Simulation summary

Ge2SnN4 (space group Cc)
functional: GGA-PBEsol
remark: doubtful
orientationally averaged effective hole mass (harmonic average): 1.472 m0

zinc-blende GaN (space group F-43m)
functional: GGA-PBEsol
volume per atom: 11.6 Å³/atom
observed: GaN (P63mc): volume = 11.52 Å³/atom (diffraction)

Pb3HfZr2O9 (space group Cmmm, no. 65)
functional: HSE06@PBE
calculated direct gap Eg,dir: 3.523 eV

ZrTa4C5 (space group R-3m), -1.5% biaxial strain in the (0001) plane
functional: GGA-PBEsol
perpendicular strain ε⊥ along the (0001) normal: 1.145 %

CuCrAsI (space group R3m, no. 160)
functional: PET-OMat-S (machine-learned potential)
remark: without LO-TO splitting
ω_max(Γ): 257 1/cm

CuAu-ordered GaAlAs2 (space group P-4m2), -0.5% biaxial strain in the (001) plane
functional: GGA-PBE
calculated direct gap Eg,dir: 0.877 eV

Sc2BiAlO6 (space group P-6m2, no. 187)
functional: DFT-LDA
remark: doubtful: it includes the strain energy of another functional's geometry
formation energy: -2.77 eV per atom

Bi2Sb2Se3Te3 (space group Cm, no. 8), +3.38% [001]/[010] shear strain
functional: PBE+D3(BJ)
avg. NN distance rNN: 2.894 Å
shortest Bi–neighbor distance in the first coordination shell: 2.910 Å
longest center-to-vertex distance in the Bi coordination polyhedron: 3.169 Å

CdZnIn4O8 (space group F-43m), at 20 GPa
functional: PBEsol0
calculated E_gap: 3.78 eV

HfTi3O8 (space group Imm2)
functional: GGA-PBE
relative energy E_rel (reference: Cmmm ordering): -0.853 meV atom⁻¹

Ta3As5 (space group P4/mmm, no. 123)
functional: PET-OMAD-S (machine-learned potential)
volume per atom: 16.6 Å³/atom

WSSe (space group R3m, no. 160)
functional: r²SCAN
remark: doubtful: it includes the strain energy of another functional's geometry
formation energy: -0.76 eV per atom

ZnAg2Sn (space group Fm-3m)
functional: GGA-PBE
lowest zone-centre optic mode frequency (negative when imaginary): 75.55 1/cm

Li2Ag4O3 (space group P-3m1)
functional: GGA-PBEsol
formation energy: -0.49 eV per atom

Y3TaO7 (space group Cmmm, no. 65)
functional: SevenNet-l3i5 (machine-learned potential)
lowest zone-centre optic mode frequency (negative when imaginary): -151.0 1/cm

HfZr3O8 (space group Amm2, no. 38), +1% isotropic strain within the (010) plane
functional: GGA-PBE
effective mass of electrons: 0.83 m0